Calculated properties

CClN (I4mm) | rVV10 | volume 22.5 A^3/atom; vs measured: CClN (Pmmn): volume 21.63 Å³/atom (diffraction)
famatinite-type In3GaAs4 (I-42m), -1.5% uniaxial strain along [001] | BEEF-vdW | volume 28.5 A^3/atom
tetragonal WAlGe (I4mm) | PBEsol+SOC | volume 14.9 A^3/atom
K2RuF6 (P-3m1) | SevenNet-l3i5 (machine-learned potential) | volume 15.6 A^3/atom
cubic TaIr7 (Fm-3m) | OFR2 | volume 14.4 A^3/atom
CoAg3Au3In5 (P3m1) | r2SCAN (remark: doubtful: the run may have ended in a false, metastable or unconverged electronic or spin state) | volume 21.7 A^3/atom
triclinic C4H8N10O8 (P-1) | rVV10 | volume 9.7 A^3/atom; vs measured: volume 9.79 Å³/atom (296 K, diffraction)
Zr2TiCo3Cu6 (Fmmm), +0.8% biaxial strain in the (001) plane | EAM (force field) (remark: doubtful: it relaxed to a cell whose proportions differ from the given one's by over 8%) | volume 13.4 A^3/atom
tetragonal Cd4AgAl3 (P4/mmm) | HSEsol+SOC | volume 18.9 A^3/atom
cubic Rb2AgRhCl6 (Fm-3m) | r2SCAN | volume 25.3 A^3/atom
orthorhombic BiNbO4 (bismuth niobate) (Cmc2_1), [100] axis strained uniaxially by +1% | HSE06 | volume 13.9 A^3/atom; vs measured: unstrained BiNbO4 (P-1): volume 13.55 Å³/atom (diffraction)
tetragonal CdInGaGeN4 (I-4), [100] axis strained uniaxially by -3% | MACE-MPA-0 (machine-learned potential) | volume 13.5 A^3/atom
tetragonal WFeRu6 (P4/mmm) | r2SCAN (remark: not the ground state) | volume 13.7 A^3/atom
Ru2RhAl4 (R-3m) | PET-OMat-S (machine-learned potential) | volume 15.0 A^3/atom
orthorhombic LiMoPO (Pmma), +1.2% biaxial strain parallel to (100) | r2SCAN | volume 14.5 A^3/atom
Sc2SbS (Pmmn) | HSEsol | volume 21.1 A^3/atom
Nb5Te4 (I4/m), +1% biaxial strain in the (001) plane | PET-OMAD-S (machine-learned potential) | volume 21.6 A^3/atom; vs measured: unstrained Nb5Te4 (I4/m): volume 21.63 Å³/atom (diffraction)
tetragonal BaCa2NP (P4/mmm), under 6 GPa | TPSS | volume 22.6 A^3/atom
orthorhombic MnCu5 (Cmmm) | PBEsol | volume 11.7 A^3/atom
orthorhombic Ga2AlN2P (Imm2), -0.5% biaxial strain parallel to (010) | r2SCAN | volume 13.6 A^3/atom
hexagonal ZnTe (zinc telluride) (P6_3/mmc) | PET-OMAD-S (machine-learned potential) | volume 23.0 A^3/atom; vs measured: ZnTe (F-43m): volume 28.08 Å³/atom (diffraction)
cubic BaPdZn3 (Pm-3m), under 4 GPa | HSEsol | volume 21.7 A^3/atom
monoclinic C5H8O3S2 (P2_1/c), under 2 GPa | rVV10 | volume 9.5 A^3/atom; vs measured: C5H8O3S2 (P21/c) at ambient pressure: volume 11.37 Å³/atom (150 K, diffraction)
HfZrTaS6 (P3m1) | r²SCAN+D3(BJ) | volume 21.3 A^3/atom